Simulation summary

Ag₅Au₂ (space group C2/m, #12), (100) in-plane biaxial strain of -1% by r2SCAN meta-GGA => volume per atom 17.3 A^3/atom
PtRhNiAl₃ (space group Pmmm, #47) by GGA-PBEsol => volume per atom 13.1 A^3/atom
ordered MgS₀.₁₂₅Se₀.₈₇₅ (space group P3m1, #156) by r2SCAN meta-GGA => volume per atom 25.7 A^3/atom
HgSnZn₂Te₄ (space group C2/m, #12) by GGA-PBEsol => volume per atom 25.5 A^3/atom
Cu₃Sn (space group P6₃/mmc, #194) by GGA-PBEsol => volume per atom 13.9 A^3/atom; vs experiment: Cu3Sn (Cmcm): volume = 14.28 Å³/atom (293 K, diffraction)
SrRhAg₂F₈ (space group I-4m2, #119), at 8 GPa by GGA-PBEsol => volume per atom 12.5 A^3/atom
boron triiodide (space group P6₃/m, #176), at 4 GPa by PET-OMat-S+D3(BJ) (machine-learned potential) => volume per atom 29.7 A^3/atom; vs experiment: BI3 (P63/m) at ambient pressure: volume = 38.48 Å³/atom (diffraction)
Cu3IrIn8 (space group Pm-3m), at 3 GPa by GGA-PBEsol => volume per atom 19.9 A^3/atom
Ti₂NbCo₆Ni₃ (space group R3m, #160), (11-20) in-plane biaxial strain of -1% by HSE06 hybrid DFT => volume per atom 11.1 A^3/atom
C₃H₅N₃O₈ (space group Cmc2₁, #36), (001) in-plane biaxial strain of -1.5% by rVV10 => volume per atom 9.9 A^3/atom; vs experiment: unstrained C3H5N3O8 (Cmc21): volume = 10.48 Å³/atom (293 K, diffraction)
Ti2Co3NiAl10 (space group Amm2), -1.6% uniaxial strain along [010] by EAM (force field) (remark: doubtful: it relaxed to a cell whose proportions differ from the given one's by over 8%) => volume per atom 15.3 A^3/atom
PdCo₄Ag (space group F-43m, #216) by EAM (force field) => volume per atom 13.0 A^3/atom
Cr₂Fe₂PtNi₃ (space group I4mm, #107) by GGA-PBEsol => volume per atom 11.3 A^3/atom
Ti2Fe3Al (space group P4/mmm) by WC => volume per atom 12.2 A^3/atom
SrSnS₂ (space group Amm2, #38) by AM05 => volume per atom 24.3 A^3/atom
BiCN₂F (space group Cmcm, #63) by GGA-PBEsol => volume per atom 12.6 A^3/atom
LiH₂I (space group P2₁/m, #11), (001) in-plane biaxial strain of -0.75% by PET-MAD-S 1.6+D3(BJ) (machine-learned potential) => volume per atom 18.6 A^3/atom
sodium hexachloropalladate(IV) (space group R-3, #148) by rev-vdW-DF2 => volume per atom 23.3 A^3/atom
Ba₂PbBi₂ (space group Cmc2₁, #36) by GGA-PBEsol => volume per atom 39.4 A^3/atom
Ni₅Al (space group Pmmn, #59) by r2SCAN meta-GGA => volume per atom 10.8 A^3/atom
HgInSb (space group C2/m, #12) by GGA-PBEsol => volume per atom 25.8 A^3/atom
ordered Cd₀.₂Hg₀.₈Se (space group I-4, #82), (001) in-plane biaxial strain of -1.5% by r2SCAN meta-GGA => volume per atom 29.3 A^3/atom
In₅GaSe₆ (space group Cm, #8), (001) in-plane biaxial strain of +2% by PET-OMAD-S+D3(BJ) (machine-learned potential) => volume per atom 27.2 A^3/atom
TaTi5Fe4Cu2 (space group I4/mmm) by EAM (force field) => volume per atom 14.2 A^3/atom
MgAlInSiO₆ (space group R3, #146) by GGA-PBEsol => volume per atom 9.7 A^3/atom
Ta₄IrZn₃ (space group Pmmm, #47) by SevenNet-0 (machine-learned potential) => volume per atom 16.0 A^3/atom
Ta3Al2S6 (space group R32) by GGA-PBEsol => volume per atom 17.4 A^3/atom
WNb₄ (space group C2/m, #12) by GGA-PBEsol => volume per atom 17.0 A^3/atom
HfCuSi (space group P6₃/mmc, #194) by r2SCAN-L => volume per atom 15.3 A^3/atom
Au₂MoO₄ (space group Fd-3m, #227) by r2SCAN meta-GGA => volume per atom 14.9 A^3/atom
C₁₆H₂₂O₈ (space group P-1, #2), at 1 GPa by rVV10 (remark: doubtful: the cell isn't fully relaxed) => volume per atom 8.5 A^3/atom; vs experiment: C16H22O8 (P-1) at ambient pressure: volume = 9.77 Å³/atom (293 K, diffraction)
CdAlF₅ (space group Immm, #71) by HSE06 hybrid DFT => volume per atom 13.3 A^3/atom